{"compound": "AlBiS2", "space_group": "R-3m", "system": "(11-20) surface, 10.5 Å film", "method": "PBEsol", "electron affinity [eV]": 4.71}
{"compound": "Mo2VSe6", "space_group": "Cm", "system": "neutral vanadium interstitial, 27-atom host supercell, chemical potentials taken from the elemental phases", "method": "r2SCAN+rVV10", "energy of formation [eV]": -0.96}
{"compound": "Cu2Au2InSb", "space_group": "Imm2", "method": "r2SCAN", "atomic volume [A^3/atom]": 18.0}
{"compound": "Rb4AlIn3Bi4H4", "space_group": "P3m1", "method": "HSE06", "mass density [g/cm^3]": 5.247, "mean NN distance [Å]": 2.310, "unit-cell parameter a [Å]": 9.348, "lattice parameter c [Å]": 6.496, "mean nearest-neighbor distance d_NN(In) [Å]": 1.833, "mean nearest-neighbor distance d_NN(Al) [Å]": 1.650}
{"compound": "Cu6AuSn", "space_group": "P-6m2", "method": "LDA", "calculated VBM–CBM gap [eV]": 0.00}
{"compound": "TiTaMoIr", "space_group": "F-43m", "method": "PET-MAD-S 1.6 (machine-learned potential)", "min. optical phonon freq. at Γ (imag. as negative) [cm^-1]": 137.6}
{"compound": "LiVOsPb", "space_group": "F-43m", "method": "PBEsol+DMFT", "maximum dynamically screened moment of a d shell in the paramagnetic state [μB]": 0.095, "largest instantaneous d-shell magnetic moment [μB]": 1.874}
{"compound": "NaAgO", "space_group": "Cmme", "method": "PBEsol", "calculated largest gap near E_F [eV]": 0.912, "calculated HOMO-LUMO energy gap ΔE_HL [eV]": 0.912}
{"compound": "La2Pt3AgSi4", "space_group": "P-4m2", "method": "PBEsol", "mean density of states in a window of roughly ±0.4 eV centred on E_F [states/eV per atom]": 0.431}
{"compound": "MgAg2GeO4", "space_group": "I-4", "method": "SevenNet-0 (machine-learned potential)", "E_f [eV/atom]": -1.37}
{"compound": "(110) Ba2Ca3Ag2 surface", "space_group": "C2/m", "system": "8.4 Å thin film", "method": "rev-vdW-DF2", "mean density of states in a window of roughly ±0.2 eV centred on E_F [states/eV per atom]": 0.940}
{"compound": "Sr3Ag2Zn2P4", "space_group": "P-3m1", "system": "substitutional Si on the P site (4-fold site), 1 out of 16", "method": "PET-OMAD-S (machine-learned potential)", "ΔE_sub [eV]": 1.55}
{"compound": "Mn2FeAl", "space_group": "Fm-3m", "method": "mBEEF", "remark": "not the ground state", "net magnetic moment μ [μB per atom]": 1.91}
{"compound": "SrAlNbO5", "space_group": "C2/c", "system": "neutral vacancy on the Al sublattice, 32 atoms per supercell", "method": "HSE06", "calculated largest gap near E_F [eV]": 1.445, "calculated HOMO-LUMO energy gap ΔE_HL [eV]": 1.315, "total spin magnetic moment of the cell [μB]": 1, "maximum spin magnetic moment on a single atom [μB]": 0.798}
{"compound": "FeCN2", "space_group": "P63/mmc", "system": "(11-20) surface, 6.1 Å film", "method": "PBEsol+DMFT", "remark": "not the ground state", "calculated VBM–CBM gap [eV]": 0.92}
{"compound": "LiAg3ZrSe4", "space_group": "P-43m", "method": "HSE06", "unit-cell parameter a [Å]": 6.227, "mass density [g/cm^3]": 5.072, "mean NN distance [Å]": 2.628, "average bond length from Ag to its 4 closest atoms [Å]": 2.657}
{"compound": "rubidium copper trichloride", "space_group": "I4/mmm", "system": "neutral Cl on the Cu site (4-fold site), 30-atom host supercell, chemical potentials taken from the elemental phases", "method": "PBEsol", "energy of formation [eV]": 1.92}
{"compound": "SrIn2SnO6", "space_group": "R3", "system": "substitutional Ca on the Sr site, 1 out of 4", "method": "r2SCAN", "ΔE_sub [eV]": -0.33}
{"compound": "Pt2CuAl3", "space_group": "P-4m2", "system": "neutral Al on the Pt site (next to 6 Al and 2 Cu), 24 atoms per supercell", "method": "PBEsol", "mean density of states in a window of roughly ±0.4 eV centred on E_F [states/eV per atom]": 0.401}
{"compound": "SrCa3Rh", "space_group": "P-1", "method": "PBEsol", "mean density of states in a window of roughly ±0.2 eV centred on E_F [states/eV per atom]": 0.653, "Hill shear modulus [GPa]": 11.84, "Young's modulus E in the Hill approximation [GPa]": 30.02, "ν (Hill average)": 0.268, "polycrystalline P-wave velocity [km/s]": 3.520, "transverse acoustic velocity v_T in polycrystalline form [km/s]": 1.982}
{"compound": "Li2CdSiTeSe3", "space_group": "Cm", "method": "PBEsol", "E_f [eV/atom]": -0.71}
{"compound": "FrCsMn2Br6", "space_group": "P-6m2", "method": "LDA+U", "remark": "not the ground state", "atomic volume [A^3/atom]": 30.2}
{"compound": "(11-20) Cd5STe4 surface", "space_group": "R3m", "system": "6.8 Å thin film", "method": "r2SCAN", "specific surface energy [J/m²]": 0.28}
{"compound": "anatase (titania)", "system": "substitutional H on the O site, x_H = 5%", "experimental value": "undoped TiO2 (anatase, I41/amd): band gap = 3.23 eV", "method": "r2SCAN", "calculated largest gap near E_F [eV]": 2.693, "calculated HOMO-LUMO energy gap ΔE_HL [eV]": 0.000}
{"compound": "(11-20) LuPtP surface", "space_group": "P-6m2", "system": "10.1 Å thin film", "method": "r2SCAN", "remark": "doubtful", "vacuum work function [eV]": 4.26}
{"compound": "IrPS3Se", "space_group": "C2/m", "system": "sheet, 1 layer", "method": "rVV10", "ionisation energy [eV]": 5.80}
{"compound": "Au12Ge", "space_group": "Im-3", "method": "PBEsol", "atomic volume [A^3/atom]": 17.4}
{"compound": "(10-10) ScPdP surface", "space_group": "P-62m", "system": "11.3 Å thin film", "method": "PBEsol", "vacuum work function [eV]": 3.01}
{"compound": "Zr2Ir6B", "space_group": "Fm-3m", "experimental value": "a = 7.99 Å (powder, X-ray diffraction)", "method": "r2SCAN", "unit-cell parameter a [Å]": 8.072, "mass density [g/cm^3]": 17.00, "mean NN distance [Å]": 2.254, "shortest nearest-neighbor distance [Å]": 2.082}
{"compound": "Pd4Au5", "system": "(100) film, about 8 Å thick ({110} on the underlying cubic axes)", "method": "PBEsol", "mean density of states in a window of roughly ±0.2 eV centred on E_F [states/eV per atom]": 0.931}
{"compound": "samarium mononitride", "space_group": "Fm-3m", "experimental value": "ordered moment = 0.035 μB (for Sm)", "method": "PBEsol", "elastic constant C44 [GPa]": 82.61, "maximum spin magnetic moment on a single atom [μB]": 5.037, "ν (Hill average)": 0.241, "polycrystalline P-wave velocity [km/s]": 5.348, "transverse acoustic velocity v_T in polycrystalline form [km/s]": 3.125, "Debye temperature from elastic wave velocities [K]": 416.1}
{"compound": "(100) NaAgF2 surface", "space_group": "C2/m", "system": "10.9 Å thin film", "method": "PBEsol", "specific surface energy [J/m²]": 0.20}